C16H6S6 (C2/c) (at 1 GPa) was studied in r2SCAN+D3(BJ), where its lattice constant a equals 33.19 Å, its lattice constant b equals 3.750 Å, its lattice constant c equals 10.84 Å, its density equals 1.960 g/cm³, its mean distance to the nearest neighbour equals 1.330 Å and its shortest distance from H to its first shell of neighbours equals 1.077 Å. Measurements on C16H6S6 (C2/c) find a = 33.689, b = 3.883, c = 11.105 Å (160 K, X-ray diffraction, on the paper's own axes).

C5H6IN3O2 (P212121, #19) (at 1 GPa) was studied in HSE06+D3(BJ), where its volume equals 11.3 Å³/atom. Experiment gives C5H6IN3O2 (P212121) at ambient pressure a volume of 12.28 Å³/atom (173 K, diffraction).

ScOs2 (Fd-3m, #227) was studied in HSE06, where its density of states within about 0.2 eV of the Fermi level equals 0.726 states/eV per atom.

Within TM, ordered LaP0.25Sb0.25As0.5 (Cmmm, #65) ((001)-plane biaxial strain: -2.25%) is found to have a density of states within about 0.2 eV of the Fermi level of 0.112 states/eV per atom.